Simulation summary

When CaO2Sr (space group R-3m, No. 166) (at 6 GPa) is calculated with CHGNet 0.3.0 (machine-learned potential) (remark: without LO-TO splitting), the highest Γ-point phonon frequency is 420 cm⁻¹. When Al3In3N4Sb2 (space group P3m1, No. 156) is calculated with PET-OMAD-S (machine-learned potential), the cell volume per atom is 17.8 Å³/atom. We ran DFT-PBE on BiO3Ti (space group R3m, No. 160) (at 2.5 GPa) and found that its DOS within ~0.2 eV of EF is 0.563 states/eV per atom. We ran non-SCC DFTB (tight binding) on SiO2 (space group Ima2) (-1% uniaxial strain along [100]) and found that its cell volume per atom is 16.8 Å³/atom. Experiment gives unstrained SiO2 (P3221) a volume of 12.58 Å³/atom (298 K, diffraction). We ran DFT-PBEsol on Al2AsSb (space group F-43m) and found that its electron band mass is 0.09 m_e. We ran AM05 on SrMgS2 (space group P4/mmm) and found that its ΘD (elastic) is 401.6 K. We ran DFT-PBEsol on Mg5ZnO6 (space group C2/m) (+1.2% biaxial strain in the (001) plane) and found that its distance from Mg to its farthest first-shell neighbor is 2.136 Å and its εzz (z normal to the (001) plane) is -0.803 %. When CoMgSn4 (space group I4/mcm, No. 140) is calculated with DFT-PBE, the formation energy per atom is -0.05 eV atom⁻¹.